Simulation summary

Calculations on hexagonal nickel molybdenum silicide Ni6MoSi6 (space group P6/mmm, No. 191) ((0001) in-plane biaxial strain of +1.2%) with MACE-MPA-0 (machine-learned potential) yield an energy relative to the unstrained cell of 4.249 meV/atom and a mean in-plane stress, positive in tension of 4.651 GPa. Calculations on trigonal PtNiAl3 intermetallic (space group P3m1, No. 156) with PBEsol yield a density of states within about 0.2 eV of the Fermi level of 0.211 states/eV per atom. Calculations on monoclinic iron cobalt boride FeCoB (space group Cm, No. 8) (uniaxial [010] strain of +1.6%, laterally clamped) with PET-OMat-S (machine-learned potential) yield an energy relative to the unstrained cell of 2.442 meV/atom and a uniaxial stress, positive in tension of 5.400 GPa. Calculations on tetragonal Mg2ScAsO2 (space group I4/mmm, No. 139) (P = 4 GPa) with PBEsol yield a computed band gap of 0.0 eV. With PBEsol, we obtain for PtNi3Ge2Si2 (space group Pm) an energy of formation of -0.5 eV/atom. Calculations on rhombohedral indium aluminum oxide InAl3O6 (space group R3, No. 146) with MACE-MPA-0+D3(BJ) (machine-learned potential) yield an energy of formation of -2.8 eV/atom. With PET-OMat-S (machine-learned potential), we obtain for monoclinic Li5SbO5 (space group C2/m, No. 12) (+3% uniaxial deformation along [001]) an energy relative to the unstrained cell of 4.849 meV/atom and a uniaxial stress, positive in tension of 5.056 GPa. With HSE06@PBE, we obtain for monoclinic Li4SiGeO6 (space group Cm, No. 8) (+1.2% uniaxial deformation along [001]) a computed band gap of 6.1 eV. Calculations on monoclinic Pd3Cd3Bi2 intermetallic (space group Pm, No. 6) with PET-OMAD-S (machine-learned potential) yield a volume of 20 Å³/atom. With PBEsol, we obtain for rock-salt TiN (space group Fm-3m) a volume of 9 Å³/atom. In experiments on it, the volume is 9.49 Å³/atom (diffraction). With r2SCAN, we obtain for orthorhombic Ta3Al5 intermetallic (space group Pmmm, No. 47) ((010) in-plane biaxial strain of +2.4%) a longest distance from Al to its first shell of neighbours of 3.006 Å and a strain normal to the (010) plane of -2.318 %. With r2SCAN, we obtain for hexagonal thorium antimonide Th5Sb3 (space group P63/mcm, No. 193) (P = 2 GPa) a volume of 30 Å³/atom. With r2SCAN, we obtain for Zn3InAlO6 (space group R3m) (-1% biaxial strain in the (0001) plane) a volume of 11 Å³/atom. With PBE, we obtain for cubic KMnF3 a volume of 15 Å³/atom. Experiment gives KMnF3 (Pm-3m) a volume of 14.65 Å³/atom (293 K, diffraction). Calculations on hexagonal Mn3IrAl3Sn intermetallic (space group P-6m2, No. 187) with PBE yield a volume of 14 Å³/atom. Calculations on tetragonal Tl2BC2 (space group I4/mmm, No. 139) with r²SCAN+SOC yield an energy of formation of 1.1 eV/atom. With revPBE, we obtain for tetragonal YAg2B2C (space group I4/mmm, No. 139) a computed band gap of 0.0 eV. With PBE, we obtain for orthorhombic KYIn2Bi2 intermetallic (space group Pmm2, No. 25) (P = 3 GPa) a lattice constant a of 3.364 Å, a lattice constant b of 5.026 Å, a lattice constant c of 10.35 Å, a density of 7.356 g/cm³, a mean distance to the nearest neighbour of 3.147 Å and a mean distance from the Bi site to its first shell of neighbours of 3.258 Å. Calculations on cubic InP (space group F-43m, No. 216) ((001) in-plane biaxial strain of +1%) with PBEsol yield a computed smallest direct gap of 0.217 eV. In experiments on unstrained InP (cubic (-43m), F-43m), the band gap is 1.35 eV. With r2SCAN, we obtain for Si2GeO6 (space group C222) (+1% biaxial strain in the (010) plane) an energy relative to the unstrained cell of 1.523 meV/atom and a mean in-plane stress, positive in tension of 1.885 GPa. Calculations on rhombohedral LiHTa2O6 (space group R3, No. 146) (P = 10 GPa) with PBE yield a volume of 9 Å³/atom. With r2SCAN, we obtain for tetragonal lanthanum silicide La5Si3 (space group I4/mcm, No. 140) (remark: doubtful: it includes the strain energy of another functional's geometry) an energy of formation of -0.7 eV/atom. Calculations on triclinic rubidium manganese vanadium oxide Rb3Mn2VO6 (space group P-1, No. 2) with PBE+U yield a largest spin moment on one atom of 3.830 μB. With r2SCAN, we obtain for Au2Cu2BiSb (space group I4mm) (remark: doubtful: it includes the strain energy of another functional's geometry) an energy of formation of 0.0 eV/atom.